Calculations on matlockite-type BiOBr with rev-vdW-DF2 yield a mean electron effective mass of 0.40 m_e.

With PET-OMat-S (machine-learned potential), we obtain for LaRhPdSbAs [P4/nmm] a shear modulus (Hill average) of 33.98 GPa, a Young's modulus (Hill average) of 92.32 GPa, an elastic constant C11 of 160.6 GPa, an elastic constant C12 of 72.28 GPa, an elastic constant C13 of 87.05 GPa and an elastic constant C33 of 166.1 GPa.

With PET-OMat-S (machine-learned potential), we obtain for CuSbAs [P213] (at 1 GPa) a volume of 20 Å³/atom.

With hybrid DFT (HSE06), we obtain for AgCuCdSiSe4 [I-4] a mean electron effective mass of 0.14 m_e.

With DD-r2SCANH, we obtain for CrFCl2 [Immm] a largest spin moment on one atom of 2.949 μB.

Calculations on RuAl2 [Pnma] with PET-OMat-S (machine-learned potential) yield a bulk modulus of 158 GPa.

With DFT (PBEsol), we obtain for HfV3Al2C2 [P3m1] a formation energy of -0.5 eV/atom.

With SCAN+rVV10, we obtain for Cd4SnSe5 [I-4] (at the lattice parameters of Cd4ZnSe5) a theoretical band gap of 1.4 eV.

Calculations on C4H24Cl2N8NiO8Se4 [P-1] with r2SCAN+rVV10 yield a hole mass (harmonic mean over directions) of 2.412 m_e and a largest spin moment on one atom of 1.588 μB.

Calculations on Sc3InO [Pm-3m] with OFR2 yield a volume of 17 Å³/atom.

With rev-vdW-DF2, we obtain for Ta2SnTe3S3 [Cm] a theoretical band gap of 0.0 eV.

With HISS, we obtain for MnSe [P63/mmc] (90° spiral spin structure) (remark: doubtful: the result may owe much to the strain of another method's geometry) an energy relative to the parallel start of -131.6 meV per Mn atom.

Calculations on Li2RaSiSe4 [I-42m] with DFT (PBEsol) yield a lowest optical phonon at the zone centre (negative if imaginary) of 54.02 cm⁻¹, a mean electronic relative permittivity of 5.473 and a long-wavelength refractive index (mean over directions) of 2.339.

Calculations on Ti2Nb2WRu3 [P4mm] (P4mm site ordering, fraction of unlike pairs = 17%) with MACE-MPA-0 (machine-learned potential) yield a volume of 16 Å³/atom.

With HSE06+D3, we obtain for C10H12N2O8S2 [P-1] a volume of 10 Å³/atom. When it is measured, the volume is 10.53 Å³/atom (diffraction).

Calculations on Mg2SnS4 [P-3m1] with DFT (LDA) yield a theoretical smallest direct gap of 1.586 eV. Measurements on Mg2SnS4 (orthorhombic, Pnma) find a band gap of 2.05 eV (approximate).